First-principles data

Compound & Space group & Case & Functional & Remark & Result & measured \\
\hline
B2 TiRu & Pm-3m & - & DFT-r2SCAN & - & electronic density of states near the Fermi level (within about 0.4 eV) 0.250 states/eV per atom & - \\
InAl8 & I4/mmm & - & DFT-PBEsol & doubtful & electronic density of states near the Fermi level (within about 0.4 eV) 0.441 states/eV per atom & - \\
Mg3Au4Sn & Im-3m & Ga incorporated on the Sn sublattice (Ga(Sn)), 1 of 4 replaced & vdW-DF & - & electronic density of states near the Fermi level (within about 0.4 eV) 0.288 states/eV per atom & - \\
Ca3Ga2P4 & C2/c & - & r2SCAN+D3(BJ) & doubtful: it includes the strain energy of another functional's geometry & formation energy from the elements -1.06 eV atom⁻¹ & - \\
CoAg2Al2 & I4mm & Cd incorporated on the Al sublattice (Cd(Al)) (12-fold site), 1 of 10 replaced & DFT-HSE06 & doubtful & substitution energy E_sub -0.02 eV & - \\
MoPt2 & Immm & - & DFT-r2SCAN & - & unit-cell edge length a 2.760 Å; unit-cell parameter b 3.955 Å; c lattice constant 8.305 Å; theoretical density 17.81 g/cm3; average nearest-neighbour interatomic distance 2.729 Å; shortest interatomic distance 2.714 Å & a = 2.748, b = 3.915, c = 8.238 Å (diffraction, on the paper's own axes) \\
Au4Ag5InSn2 & P3m1 & - & DFT-PBEsol & - & electronic density of states near the Fermi level (within about 0.4 eV) 0.296 states/eV per atom & - \\
Ir3RhP8 & P1 & - & evGW0@r2SCAN & - & photon energy at which the absorption coefficient reaches 10 μm⁻¹ 2.202 eV; reflectance R at λ = 589 nm 41.60 %; real refractive index (589 nm) 4.615; optical constant k at λ = 589 nm 0.281; real refractive index (193 nm) 2.244; optical constant k at λ = 193 nm 2.659 & - \\
Mg3LaAl8 & P3m1 & - & DFT-HSE06 & - & C33 122.8 GPa; C44 34.43 GPa; polycrystalline Poisson's ratio ν (Hill average) 0.280 & - \\
Hf12Al3Sn & P4/mmm & neutral Sn on the Al site (Sn(Al)) (site 1 of 2), simulation box of 32 atoms & DFT-r2SCAN & - & electronic density of states near the Fermi level (within about 0.4 eV) 0.831 states/eV per atom & - \\
Cs2TaBr6 & P-3m1 & - & MS0 & - & electronic density of states near the Fermi level (within about 0.2 eV) 1.199 states/eV per atom & - \\
InBSb2 & P3m1 & - & MACE-MPA-0 (machine-learned potential) & - & atomic volume 26.3 Å3/atom & - \\
PtZnIn & F-43m & (110) surface plane, film 10.9 angstroms in thickness & DFT-r2SCAN & - & vacuum work function 4.36 eV & - \\
elpasolite K2NaCuF6 & - & - & r2SCAN0 & doubtful & calculated width of the largest electronic gap close to EF 5.567 eV & - \\
B8N3P4As & Pmm2 & - & DFT-PBEsol & - & polycrystalline shear modulus in the Voigt-Reuss-Hill approximation 171.0 GPa; polycrystalline Young's modulus (Hill) 401.0 GPa; polycrystalline Poisson's ratio ν (Hill average) 0.173; Vickers hardness HV from an empirical formula 25.82 GPa & - \\
PtVMoSe6 & - & neutral Mo on the Se site (Mo(Se)) (next to 2 Mo and 1 Pt) in a sheet, simulation box of 27 atoms & DFT-PBEsol & - & thickness excluding van der Waals radii 3.867 Å; mean outward NN displacement Δr around the defect 0.000 Å; greatest distance moved by any host atom 0.479 Å & - \\